In the lab, Cr3C2 (Pnma) shows a band gap of 0 eV (metallic, no gap). trichromium dicarbide (space group Cmcm) was studied in HISS, where its calculated band gap equals 0.00 eV.
Within mBEEF, MgLa2CoCd (space group P4/mmm) is found to have a cell volume per atom of 26.8 Å³/atom.
Within GAM, Sn3GeTe4 (space group Fmmm) is found to have a cell volume per atom of 34.8 Å³/atom.
Within HSE06, RbAg2TlSe2 (space group C2/m) is found to have a calculated band gap of 1.20 eV.
Within PET-OMat-S (machine-learned potential), Ag2IrBr6 (space group Fm-3m) is found to have a cell volume per atom of 28.0 Å³/atom.
C5H5NO (space group P4_12_12) was studied in HSE06+D3, where its calculated smallest direct gap equals 4.360 eV and its harmonic mean of the directional hole effective masses equals 4.332 m₀.
When TaAl3 (I4/mmm) is measured, the volume is 15.75 Å³/atom (293 K, diffraction). TaAl3 (space group Fm-3m) was studied in r²SCAN+SOC, where its cell volume per atom equals 16.1 Å³/atom.
Within MS-PBEl, Co4Fe3Ni (space group P-4m2) (at a pressure of 12 GPa) is found to have a calculated band gap of 0.00 eV.
Within PET-OMat-S (machine-learned potential), IrCu4Al5 (space group P4/mmm) (remark: doubtful: it relaxed to a cell whose proportions differ from the given one's by over 8%) is found to have a cell volume per atom of 13.3 Å³/atom.
Within rVV10, C4H6Cl10Ge4 (space group P-1) (uniaxial strain ε = +0.5% along [010]) is found to have an E_strain of 0.042 meV per atom and a uniaxial tensile stress (negative in compression) of 0.016 GPa.
Within r²SCAN, WTeO6 (space group Cmmm) ((100) biaxial strain, ε = -0.8%) is found to have an average electron effective mass of 0.39 m₀.
Within GGA-PBEsol, Mg3Pt3Zn2 (space group Immm) ((001) biaxial strain, ε = +1.5%) is found to have a density of states within about 0.2 eV of the Fermi energy of 0.261 states/eV per atom, an E_strain of 2.999 meV per atom and an average in-plane stress (tensile positive) of 2.178 GPa.
Within GGA-PBEsol, Au2InBi2 (space group P21/m) (-1.6% biaxial strain in the (100) plane) (remark: doubtful) is found to have a density of states within about 0.2 eV of the Fermi energy of 0.360 states/eV per atom.
TaAsS (space group Immm) was studied in PET-MAD-S 1.6 (machine-learned potential) (remark: without LO-TO splitting), where its highest Γ-point phonon frequency equals 328 1/cm.
CaCu2Zn3O6 (space group P31m) was studied in r²SCAN, where its cell volume per atom equals 12.4 Å³/atom.
V3Ga3Al2 (space group Pmmm) was studied in HSE06, where its formation energy from the elements equals -0.23 eV/atom.
Sr2CdH6 (space group P-3m1) was studied in LDA, where its elastic modulus C13 equals 31.46 GPa, its elastic modulus C33 equals 102.6 GPa, its elastic modulus C44 equals 43.49 GPa, its Hill-averaged Poisson ratio equals 0.219, its speed of sound (longitudinal, polycrystalline) equals 4.817 km s⁻¹ and its transverse wave speed c_T in a polycrystalline solid equals 2.890 km s⁻¹.
In the lab, unstrained MgSiO3 (enstatite, Pbca) shows a band gap of 8.8 eV (300 K, normal-incidence specular reflectance). Within SCAN, MgSiO3 post-perovskite (space group Cmcm) (-3% biaxial strain in the (001) plane) is found to have a calculated smallest direct gap of 6.583 eV.
Within vdW-DF2, Hf3Te2 (space group I4/mmm) (uniaxial strain ε = +0.75% along [100]) is found to have a cell volume per atom of 28.0 Å³/atom.
Within r²SCAN, TaCu2Al (space group P4/mmm) is found to have a lowest q = 0 optical phonon frequency ν_opt (minus sign if imaginary) of 134.9 1/cm.
When C18H10Cl2N2 (P21/c) is measured, the volume is 10.05 Å³/atom (113 K, diffraction). C18H10Cl2N2 (space group P2_1/c) was studied in r²SCAN+D3(BJ), where its cell volume per atom equals 10.1 Å³/atom.
caesium manganese bromide (space group P6_3/mmc) ((0001) biaxial strain, ε = -2%) was studied in HISS (remark: not the ground state), where its average electron effective mass equals 0.96 m₀.
Ta2Sn2S7Se (space group P3m1) (at 1 GPa) was studied in LDA, where its density of states within about 0.4 eV of the Fermi energy equals 0.337 states/eV per atom.
Within r²SCAN, YLi2Ga2 (space group I4/mmm) is found to have a density ρ of 4.380 g/cm3, an average distance from each atom to its closest neighbor of 2.603 Å, an a of 4.418 Å, a c lattice constant of 9.410 Å and an average distance from the Li site to its 5 nearest neighbors of 2.473 Å.
PbGe2Si5 (space group Pmm2) (uniaxial strain ε = -1.2% along [001]) was studied in GGA-PBEsol, where its E_strain equals 0.903 meV per atom and its uniaxial tensile stress (negative in compression) equals -1.001 GPa.
Within HSE06+D3(BJ), LuIBr (space group P21/m) is found to have a formation energy from the elements of -1.69 eV/atom.
Within r²SCAN, Ti2Nb2FeAl7 (space group Imm2) is found to have a formation energy from the elements of -0.35 eV/atom.
Within GGA-PBEsol, Ba2ReNiO6 (space group Fm-3m) is found to have a cell volume per atom of 12.8 Å³/atom.
Li3ScAs2 (space group P-3m1) was studied in HSE12, where its calculated smallest direct gap equals 1.616 eV.
Cd4Hf3SnO12 (space group P-1) was studied in GGA-PBEsol, where its median optical transition energy equals 7.393 eV.
CrSn2O6 (space group P4_2/mnm) (under uniaxial strain of -2.4% in the [110] direction, other dimensions fixed) was studied in r²SCAN, where its average distance from each atom to its closest neighbor equals 1.934 Å, its minimum first-shell distance around O equals 1.867 Å and its largest O–ligand distance in the first coordination shell equals 2.091 Å.
Within GGA-PBEsol, Mg2Pb3SnS6 (space group P3m1) is found to have a cell volume per atom of 22.6 Å³/atom.